Computed values

With hybrid DFT (HSE06), we obtain for monoclinic Ta2CoAl4 (space group Cm, No. 8) a volume of 16 Å³ per atom.
Calculations on monoclinic Ba2SiSe2S2 (space group P21/m, No. 11) with DFT-PBEsol yield a volume of 27 Å³ per atom.
With r2SCAN+rVV10, we obtain for Zn4S3Se (space group Amm2) a volume of 19 Å³ per atom.
With rev-vdW-DF2, we obtain for trigonal Ga5Al3Se5S3 (space group P3m1, No. 156) a volume of 24 Å³ per atom.
As measured, MgS (Fm-3m) has a volume of 17.61 Å³/atom (diffraction). With r2SCAN-L, we obtain for hexagonal magnesium sulphide (space group P63mc, No. 186) (started as P63mc) a volume of 22 Å³ per atom.
With PET-OMat-S+D3(BJ) (machine-learned potential), we obtain for orthorhombic ordered Mg0.75Zn0.25O (space group Pmmm, No. 47) (-1% biaxial strain in the (100) plane) a volume of 9 Å³ per atom.
With rev-vdW-DF2, we obtain for trigonal In4Ga2Se5S (space group P3m1, No. 156) (+2.4% uniaxial strain along [1-100]) a volume of 28 Å³ per atom.
With MACE-MPA-0 (machine-learned potential), we obtain for hexagonal SrAg3 (space group P63/mmc, No. 194) a volume of 25 Å³ per atom.
With PET-OMat-S+D3(BJ) (machine-learned potential), we obtain for rhombohedral LaZnGeI (space group R-3m, No. 166) (+3.6% biaxial strain in the (0001) plane) a volume of 30 Å³ per atom.
Calculations on hexagonal CaHOBr (space group P63mc, No. 186) with DFT-PBEsol yield a volume of 17 Å³ per atom.
Calculations on tetragonal CoPt4Ni3 (space group I4/mmm, No. 139) (at 4.5 GPa) with WC yield a volume of 13 Å³ per atom.
With PET-OMat-S (machine-learned potential), we obtain for orthorhombic HfTi2Pd4Sb4 (space group Ama2, No. 40) a volume of 22 Å³ per atom.
Calculations on Cd3HgS2Te2 (space group R3m) with HISS+SOC yield a volume of 30 Å³ per atom.
Calculations on TaAu5 (space group P4/mmm) (+1.5% uniaxial strain along [100]) with OFR2 yield a volume of 17 Å³ per atom.
As measured, LiLa2RuO6 (P21/c) has a volume of 12.20 Å³/atom (diffraction). Calculations on monoclinic LiLa2RuO6 (space group P21/c, No. 14) with SevenNet-l3i5 (machine-learned potential) yield a volume of 13 Å³ per atom.
With DFT (r2SCAN), we obtain for monoclinic Ru7Ga3 (space group C2/m, No. 12) a volume of 14 Å³ per atom.
With PET-OMat-S (machine-learned potential), we obtain for monoclinic Sr2AgCd (space group P21/m, No. 11) a volume of 34 Å³ per atom.
With rev-vdW-DF2, we obtain for Ga5Al3Se7S (space group P3m1) (at 1.5 GPa) a volume of 23 Å³ per atom.
Calculations on tetragonal Sr2Zn4Ga3Sn (space group P-4m2, No. 115) (-2.4% biaxial strain in the (110) plane) with PET-OMat-S (machine-learned potential) yield a volume of 21 Å³ per atom.
With PBE+U, we obtain for orthorhombic Ba2CaV2O7 (space group Cmc21, No. 36) a volume of 14 Å³ per atom.
Calculations on cubic Sn3Sb4 (space group P-43m, No. 215) (at 2 GPa) with DFT (LDA) yield a volume of 31 Å³ per atom.
When unstrained CrSi2 (P6422) is measured, the volume is 12.02 Å³/atom (diffraction). Calculations on C40 CrSi2 (space group P6222) (+1% uniaxial strain along [0001]) with DFT-PBEsol yield a volume of 12 Å³ per atom.
With DFT-PBEsol, we obtain for In5Ga3Se8 (space group Pm) a volume of 24 Å³ per atom.
With DFT (r2SCAN), we obtain for trigonal NiGe4 (space group P3121, No. 152) a volume of 17 Å³ per atom.
Experiment gives PbS (Fm-3m) at ambient pressure a volume of 26.06 Å³/atom (250 K, diffraction). With r2SCAN+D3(BJ), we obtain for PbS (space group Pm-3m) (at 3 GPa) a volume of 22 Å³ per atom.
In experiments on Cu2O (Pn-3m), the volume is 12.96 Å³/atom (diffraction). With hybrid DFT (HSE06), we obtain for Cu2O (space group Fd-3m) a volume of 25 Å³ per atom.
With SevenNet-l3i5 (machine-learned potential), we obtain for monoclinic NaZr3O6 (space group Cm, No. 8) a volume of 13 Å³ per atom.
With DFT-PBEsol, we obtain for cubic LaSn (space group Pm-3m, No. 221) a volume of 30 Å³ per atom.
Calculations on cubic Al3S4 (space group Fd-3m, No. 227) with MACE-MPA-0 (machine-learned potential) yield a volume of 18 Å³ per atom.
With DFT-PBEsol, we obtain for trigonal SrCoAlO6 (space group P-31c, No. 163) a volume of 12 Å³ per atom.
Calculations on tetragonal BaCu2FeS4 (space group I-42m, No. 121) with DFT-PBEsol yield a volume of 20 Å³ per atom.
With MS-B86bl, we obtain for tetragonal CrRh5 (space group P4/mmm, No. 123) (+1.2% uniaxial strain along [100]) a volume of 13 Å³ per atom.